Task: estimate the GFN1-xTB (tight binding) result for ordered Sn<sub>0.125</sub>Ge<sub>0.875</sub> [P-43m, No. 215].
Answer: electronic density of states near the Fermi level (within about 0.2 eV) 0.043 states/eV per atom, shear modulus (VRH average) 30.04 GPa, polycrystalline Young's modulus (Hill) 78.77 GPa, elastic stiffness coefficient c<sub>11</sub> 100.9 GPa, elastic stiffness coefficient c<sub>12</sub> 53.77 GPa and elastic stiffness coefficient c<sub>44</sub> 35.34 GPa

Q: What does PET-MAD-S 1.6 (machine-learned potential) give for CoNi3Si8 [Pmmm] (-1% biaxial strain in the (001) plane)?
A: The mean atomic volume is 12.6 Å^3/atom.

Q: What does r2SCAN give for Ba<sub>2</sub>YNbO<sub>6</sub> [Fm-3m, No. 225]?
A: The mean atomic volume is 15.1 Å^3/atom.
Experiment gives it a volume of 14.99 Å³/atom (diffraction).

Q: What does PBE+D3(BJ) give for Al<sub>3</sub>B<sub>3</sub>N<sub>4</sub>P<sub>2</sub> [Amm2, No. 38] (remark: doubtful: the average over energy may be far from the value at the Fermi level itself, and can even change the other way)?
A: The electronic density of states near the Fermi level (within about 0.4 eV) is 0.104 states/eV per atom.

Q: What does PBEsol give for OsPb [P2<sub>1</sub>3, No. 198]?
A: The speed of sound (longitudinal, polycrystalline) is 3.371 km/s, the polycrystalline transverse sound velocity is 1.333 km/s and the elastic-constant Debye temperature T<sub>D</sub> is 169.7 K.

Task: estimate the PBE result for B1 NaF (+3% shear, axes [001] and [110]).
Answer: strain energy E<sub>s</sub> 0.977 meV/atom and shear stress component 0.792 GPa

Q: What does RPBE give for a nanosheet of Bi<sub>2</sub>BrICl<sub>4</sub> (biaxial in-plane strain ε = +0.5%)?
A: The hole effective mass m<sub>h</sub>* harmonically averaged over directions is 2.948 mₑ.

Task: estimate the r2SCAN result for hcp Mg [P63/mmc] (at 4 GPa).
Answer: frequency of the lowest Γ-point optical mode (negative values denote imaginary frequencies) 146.7 1/cm

Task: estimate the PBE+U result for a sheet of CoBrCl.
Answer: electron affinity (EA) 3.93 eV

Q: What does PBE give for Fe<sub>3</sub>Co<sub>2</sub>Ni [P-3m1, No. 164]?
A: The mean atomic volume is 11.5 Å^3/atom.

Q: What does PET-OMat-S+D3(BJ) (machine-learned potential) give for SnPt<sub>2</sub>S<sub>3</sub>Se<sub>3</sub> [P3m1, No. 156] (remark: doubtful: it relaxed to a cell whose proportions differ from the given one's by over 8%)?
A: The shear modulus (VRH average) is 35.53 GPa, the polycrystalline Young's modulus (Hill) is 88.11 GPa, the elastic stiffness coefficient c<sub>11</sub> is 162.7 GPa, the elastic stiffness coefficient c<sub>12</sub> is 47.52 GPa, the elastic stiffness coefficient c<sub>13</sub> is 31.05 GPa and the elastic stiffness coefficient c<sub>33</sub> is 51.06 GPa.

Q: What does PBE give for cotunnite-type SrH<sub>2</sub> [Pnma, No. 62]?
A: The ε<sub>s</sub> is 10.8.